Simulation summary

Task: estimate the DFT (PBE) result for tetragonal Ta₂NbC₂Si [I4mm].
Answer: electronic DOS in a window of about ±0.4 eV centered on the Fermi energy 0.331 states/eV per atom

Task: estimate the SevenNet-l3i5 (machine-learned potential) result for a neutral Sb-on-Ta antisite in cubic TaRuSb [F4̄3m] (24-atom cell, from the pure elements).
Answer: E_form 1.1 eV

Task: estimate the HSE06@PBE result for a sheet of Hf2ZrSe6 [C2/m] (1 layer).
Answer: calculated E_g (direct) 1.444 eV

Task: estimate the DFT (PBEsol) result for substitutional Ni on the Co site (site 6 of 7) in orthorhombic Co₇Cu₃ [Amm2] (7.14% Ni).
Answer: cell length a 4.013 Å, b-axis lattice constant 2.462 Å, c-axis lattice parameter 21.57 Å, average distance from the dopant site to its 12 nearest neighbors 2.479 Å and atomic volume change ΔΩ/Ω_0 0.105 %

Task: estimate the DFT (PBE) result for a neutral Te vacancy (site 1 of 5) in Ga7Te10 [R32] (34-atom cell).
Answer: mean outward NN displacement Δr around the defect 0.042 Å and maximum host-atom displacement 1.260 Å

Q: What does r2SCAN meta-GGA give for Sc2O3 [R-3c]?
A: The E_f is -3.8 eV per atom.
In experiments on Sc2O3 (Ia-3), the formation enthalpy is -1908 kJ/mol (298 K, Kubaschewski thermochemical tables).

Task: estimate the DFT (PBEsol) result for rhombohedral Rb₄Au₇Sn₂ [R3̄m].
Answer: E_f -0.3 eV per atom

Q: What does DFT-LDA give for a sheet of Sn8Te3SSe4?
A: The E_f is -0.2 eV per atom.

Task: estimate the DFT (PBE) result for substitutional Pb on the Ba site (site 1 of 2) in tetragonal Ba₃HfZr₂O₉ [P4/mmm] (1 in 6).
Answer: ΔE_sub 4.0 eV

Q: What does rev-vdW-DF2 give for substitutional Ga on the Pt site in trigonal TiPtS₂Se₂ [P3̄m1] (1 in 4)?
A: The ΔE_sub is -0.2 eV.

Task: estimate the PBEsol+SOC result for rhombohedral In₂PSb(112̄0) surface [R3̄m] (7.9 Å film) (remark: doubtful).
Answer: electronic DOS in a window of about ±0.2 eV centered on the Fermi energy 0.482 states/eV per atom

Q: What does r2SCAN meta-GGA give for orthorhombic MgZn₂O₃(010) surface [Imm2] (4.9 Å film)?
A: The ionization potential is 6.0 eV.

Q: What does RPBE give for orthorhombic Cu₂Ag₂In₃Sn [Pmm2] (remark: doubtful: it includes the strain energy of another functional's geometry)?
A: The E_f is 0.0 eV per atom.

Q: What does DFT-LDA give for substitutional In on the Si site in rhombohedral Mg₂GeSiO₆ [R3] (1 in 4)?
A: The total spin moment per cell is 0.983 μ_B and the largest atomic spin magnetic moment is 0.074 μ_B.

Q: What does DFT (PBE) give for rhombohedral In₂GaAl₂P₅(112̄0) surface [R3m] (6.0 Å film)?
A: The ionization potential is 5.4 eV.

Q: What does DFT (PBEsol) give for rhombohedral RuPdSi₄ [R3̄m]?
A: The cell volume per atom is 15 Å^3/atom.